First-principles data

crystal; symmetry; system; theory; remark; result; measured
orthorhombic CsScTe2; Ama2; -; WC; doubtful: it includes the strain energy of another functional's geometry; formation enthalpy -1.10 eV/atom; -
monoclinic InNbS3; P2_1/m; -; r2SCAN+rVV10; doubtful: it includes the strain energy of another functional's geometry; formation enthalpy -0.89 eV/atom; -
monoclinic AuZnInSe3; Cm; P1 atomic arrangement with 57% mixed pairs; HSE06; doubtful: it includes the strain energy of another functional's geometry; energy relative to the ordered Cm structure -12.96 meV per atom; -
Ti6AuIn; Pm-3; at 1.5 GPa; r2SCAN+SOC; -; cell volume per atom 16.9 Å³/atom; -
tetragonal Mg3WAu12; P4/mmm; -; LDA; -; density of states within about 0.4 eV of the Fermi energy 0.576 states/eV per atom; -
orthorhombic Li2InBS4; Fmm2; -; LDA; doubtful: it includes the strain energy of another functional's geometry; energy relative to the ordered I-4 structure 18.21 meV per atom; -
rhombohedral NaHF2; R-3m; -; N12; -; "elastic stiffness constant C33 104.5 GPa; elastic stiffness constant C44 7.89 GPa; Poisson's ratio νH in the Hill approximation 0.341; longitudinal wave velocity of the polycrystalline aggregate 4.908 km s⁻¹; transverse wave speed cT in a polycrystalline solid 2.411 km s⁻¹; Debye temperature from elastic constants 355.1 K"; -
tetragonal Li8Ge; I4/mmm; -; OFR2; -; cell volume per atom 17.3 Å³/atom; -
orthorhombic Hf3InO; Cmcm; (001) in-plane biaxial strain of +3%; MACE-MPA-0 (machine-learned potential); -; "energy difference ΔE with respect to the unstrained lattice 19.64 meV per atom; mean in-plane normal stress in the tension-positive convention 5.754 GPa"; -
NaHgSe; C2/m; -; r2SCAN; -; formation enthalpy -0.71 eV/atom; -
CrNi3S4; P-43m; -; PET-OMat-S (machine-learned potential); -; B0 62 GPa; -
triclinic GaSeTe; P1; -; PBEsol; -; B0 35 GPa; -
tetragonal CaCu2O2; I4_1/amd; -; r2SCAN; -; cell volume per atom 13.1 Å³/atom; -
trigonal Bi2Te3; P-3m1; (0001) in-plane biaxial strain of -2%; r2SCAN+D3(BJ); -; cell volume per atom 34.8 Å³/atom; unstrained Bi2Te3 (R-3m): volume 33.87 Å³/atom (diffraction)
monoclinic PtPd3Ni4; Cm; in the ferromagnetic phase; r2SCAN; -; net spin moment 0.58 μ_B/atom; -
trigonal NaLi2AcP2; P-3m1; [0001] axis strained uniaxially by -1.6%; HSE06; -; "a-axis length 4.403 angstrom; unit-cell edge length c 7.109 angstrom; mass density 4.533 g/cc; avg. NN distance rNN 2.737 angstrom; shortest P nearest-neighbour distance 2.637 angstrom; distance from P to its farthest first-shell neighbor 3.144 angstrom"; -
Ga2STe2; C2/m; -; LDA; -; electron effective mass 0.28 mₑ; -
tetragonal Nb2FeNi9; P4/mmm; at the lattice parameters of Zr2FeNi9; SOGGA; -; net spin moment 0.35 μ_B/atom; -
double perovskite Sr2CoNbO6; Fm-3m; -; mBJ; doubtful; electron effective mass 0.59 mₑ; -
triclinic C10H6Cl2N2S2; P-1; under 4 GPa; DD-r2SCANH; -; theoretical band-gap energy 3.72 eV; -
orthorhombic TiCr2NbO8; C222; under 6 GPa; MS2; -; "density of states within about 0.4 eV of the Fermi energy 0.153 states/eV per atom; DOS spin polarization near EF 99.98 %; maximum local spin moment 2.388 μB"; -
hexagonal Ru3Ge; P6_3/mmc; at the lattice parameters of Fe3Ge; r2SCAN; -; "avg. NN distance rNN 2.561 angstrom; mean Ru-site bond distance (CN = 12) 2.590 angstrom"; -
orthorhombic ScTaO4; Cmmm; [010] axis strained uniaxially by +1%; SevenNet-0 (machine-learned potential); -; cell volume per atom 12.3 Å³/atom; -
rhombohedral CsSbTe2; R3m; +1.2% shear, axes [0001] and [11-20]; TASK; -; theoretical direct gap Eg,dir 1.800 eV; -